Formula, Space group, System, Theory, Remark, Result, experimental value
Ca2MgS3, "P-3m1, no. 164", absolute temperature 300 K, r2SCAN, -, phonon frequency below which 50% of the heat is carried for a grain size of 100 nm 137 cm^-1; phonon frequency below which 90% of the heat is carried for a grain size of 100 nm 244 cm^-1, -
Zn3BeSe4, I-42m, electrons, HSE06 + SOC, -, "S (300 K, doping 1e+18 cm⁻³) -263 μV/K; S (300 K, doping 1e+19 cm⁻³) -99 μV/K; S (300 K, doping 1e+20 cm⁻³) -26 μV/K", -
Sr2CuInO3S, "P4/nmm, no. 129", positive charge carriers (holes), r2SCAN + SOC, "The undoped crystal's own electrons and holes change the coefficient by 10 μV/K or more up to 10¹⁸ per cm³ at 900 K, and the second set's often at heavier doping and lower temperature too. Those values hang on the gap, and on giving electrons and holes the same relaxation time. r2SCAN usually makes a gap too narrow. HSE06 gives these bands a gap of 2.00 eV", maximum S²σ/τ at 300 K 8.4 ×10¹⁰ W/(m K² s); maximum S²σ/τ at 600 K 16 ×10¹⁰ W/(m K² s); maximum S²σ/τ at 900 K 21 ×10¹⁰ W/(m K² s), -
DySBr, "Pmmn, no. 59", -, r2SCAN+rVV10 and r2SCAN, -, centre of the most intense infrared absorption band 243 cm^-1; intensity of the strongest IR band 488 km/mol; summed IR intensity ΣI_IR 934 km/mol; frequency of the highest polar LO mode 345 cm^-1, -
NaB(OH)4, "P2_1/c, no. 14", -, HSE06, -, high-frequency dielectric constant ε∞ 2.17; optical index n 1.47; birefringence δ 0.043; reflectivity below the band gap 0.037; electronic polarizability 5.62 Å³ per formula unit, "NaB(OH)4 (P-1): refractive index 1.484 (at 589 nm, greatest principal value)"
K2B6H6, "Fm-3m, no. 225", conduction-band electrons, r2SCAN + SOC, -, "S (300 K, doping 1e+18 cm⁻³) -600 μV/K; S (300 K, doping 1e+19 cm⁻³) -403 μV/K; S (300 K, doping 1e+20 cm⁻³) -214 μV/K; S (300 K, doping 1e+21 cm⁻³) -87 μV/K", -
Y5Ge4, "Cmce, no. 64", -, r2SCAN, -, volume 24 A^3/atom, "Y5Ge4 (Pnma): volume 24.04 Å³/atom (298 K, diffraction)"
MgCdTeSe, "R3m, no. 160", -, r2SCAN+rVV10 and r2SCAN, -, mean energy of the longitudinal polar phonons 29 meV, -